First-principles data

[HSE06 hybrid DFT] Ca1 Se3 Sn2 [Immm, No. 71], +2.25% shear strain between [001] and [010] (remark: doubtful: the cells may differ in a second way, such as a distortion that only some of them made, so their differences needn't come from the stated change): calculated smallest valence-to-conduction band gap at the same k-point = 1.033 eV, total energy per atom referenced to zero strain = 0.450 meV per atom, shearing stress (τ) = 0.389 GPa
[DD-RSH-CAM+SOC] Ga1 In3 S2 Se2 [R3m, No. 160], +1.5% uniaxial strain along [11-20]: calculated smallest valence-to-conduction band gap at the same k-point = 1.639 eV
[PBEsol+D3(BJ)-ATM] K3H2Cl [P-3m1]: calculated smallest valence-to-conduction band gap at the same k-point = 3.761 eV
[DFT (PBEsol)] C4 Cd1 Hg1 N4 S4 [I-4, No. 82], -3% uniaxial strain along [100]: calculated smallest valence-to-conduction band gap at the same k-point = 2.831 eV [experiment: unstrained C4 Cd1 Hg1 N4 S4 (I-4): band gap = 3.27 eV]